Calculated properties

Formula  Symmetry  System  Method  Remark  Result  observed
Li2PdIn  F-43m  -  DFT (PBE)  without LO-TO splitting  highest zone-center phonon frequency 362 cm⁻¹  -
Ti2TaMoSe8  Pmm2  (010) biaxial strain, ε_∥ = +2.4%, ε_⊥ = 0  rev-vdW-DF2  -  mean distance to the nearest neighbour 2.589 Å; shortest distance from Se to its first shell of neighbours 2.586 Å; longest distance from Se to its first shell of neighbours 2.622 Å  -
TiSi2O6  C222  at 12 GPa  DFT (PBE)  -  volume 15 Å³ per atom  -
AgIn  P-6m2  +1% biaxial strain in the (11-20) plane  DFT (PBEsol)  -  computed band gap 0.0 eV  -
half-Heusler MgNiBi  F-43m  -  DFT (PBEsol)  -  volume 20 Å³ per atom  -
Li2SbNbO6  R3  -  PET-OMat-S (machine-learned potential)  -  volume 11 Å³ per atom  -
α-CsCl  Pm-3m  +0.75% biaxial strain in the (110) plane  DFT (PBE)  without LO-TO splitting  highest zone-center phonon frequency 77 cm⁻¹  CsCl (Pm-3m): highest zone-centre phonon = 101 cm⁻¹ (film, far-infrared transmission)
ordered Hf0.75Zr0.25  Pmm2  (010) plane strained biaxially by +1.2%  DFT (PBEsol)  -  volume 22 Å³ per atom  -
hafnium oxide  P3_221  -  DFT (PBEsol)  -  lowest optical phonon at the zone centre (negative if imaginary) 24.87 cm⁻¹; mean electronic relative permittivity 2.685; long-wavelength refractive index (mean over directions) 1.639; birefringence (extraordinary less ordinary index) 0.021  HfO2 (phase not stated): electronic permittivity = 4 (refractive index squared), refractive index = 1.95 (infrared)
Sn6S5Se  Amm2  at 0.5 GPa  optB88-vdW  -  volume 26 Å³ per atom  -
Au3PdCu4Sn4  Amm2  under uniaxial strain of -2.25% in the [100] direction  DFT (PBEsol)  -  longest distance from Sn to its first shell of neighbours 2.922 Å; mean transverse strain 0.659 %  -
Sr4Cr6WO16  C2  -  PBE+U  -  volume 18 Å³ per atom  -
TiMoN2  P-6m2  -  DFT (PBEsol)  -  density of states within about 0.2 eV of the Fermi level 0.344 states/eV per atom; mean Fermi velocity 2.077 10⁵ m/s  -
HfNb3O8  P-42m  -  SevenNet-l3i5 (machine-learned potential)  -  formation energy -2.6 eV per atom  -
2H-gallium antimonide  -  -  PBEsol+D3(BJ)  -  volume 28 Å³ per atom  -
ordered Si0.5Ge0.5  Pm  -  BLYP  doubtful: it includes the strain energy of another functional's geometry  formation energy 0.1 eV per atom  -